Calculated properties

ZnTe [P6422] by PET-MAD-S 1.6 (machine-learned potential) => frequency of the lowest Γ-point optical mode (negative values denote imaginary frequencies) 54.29 cm^-1
KO3Br [R3m] by r²SCAN+D3(BJ) => ε_s 6.2 [expt.: static permittivity 7.3 (295 K, dielectric measurement at 2 MHz)]
PbSnHfNbO6 [F-43m] by WC => electronic DOS in a window of about ±0.2 eV centered on the Fermi energy 0.412 states/eV per atom
In2SeS, 2D form, uniaxial strain of +1% in the sheet plane, transverse to the shortest primitive vector by PBEsol => frequency of the lowest Γ-point optical mode (negative values denote imaginary frequencies) 38.69 cm^-1
Ba2ZrTiO6 [P4mm] by rigid-ion Morse (force field) (remark: doubtful) => cell volume per atom 13.8 Å3/atom
HfZrSi2O8 [P-4m2] by SevenNet-0 (machine-learned potential) => heat of formation -2.60 eV atom⁻¹
MgNiSiO4 [Pnma] by r²SCAN => largest local magnetic moment (spin contribution) 1.700 μB
AlB3N4 [P-43m] by PBE => cell volume per atom 7.1 Å3/atom
Al3PAs2 [P3m1], under biaxial strain of +1.5% in the (0001) plane, other dimensions fixed by PBEsol (remark: without LO-TO splitting) => highest-frequency Γ mode without LO–TO splitting 415 cm^-1
Ca2CoCrO5 [Cc] by r²SCAN => largest local magnetic moment (spin contribution) 2.870 μB
MgPbO2 [P4mm] by PBE+D3(BJ) (remark: doubtful) => harmonic mean of the directional hole effective masses 1.082 m_e
NaY2Zn8In [Pmm2] by PBE => heat of formation -0.22 eV atom⁻¹
TiZr2O6 [Immm] by LDA => theoretical density 5.982 g/cc, mean nearest-neighbour distance 2.100 Å, lattice constant a 3.516 Å, lattice parameter b 4.944 Å, length of lattice vector c 10.42 Å, mean distance between the titanium site and the 8 closest atoms 2.094 Å
Ti4Pt3NiGe4 [R3m], +3% biaxial strain parallel to (0001) by r²SCAN => cell volume per atom 17.6 Å3/atom
fluorite-type Al2Cu [Fm-3m] by PBEsol => cell volume per atom 15.7 Å3/atom [expt.: Al2Cu (I4/mcm): volume 14.96 Å³/atom (diffraction)]
Mo3S5Te, 2D form, biaxial in-plane strain ε = +1% by PBEsol => calculated direct gap E_g,dir 1.557 eV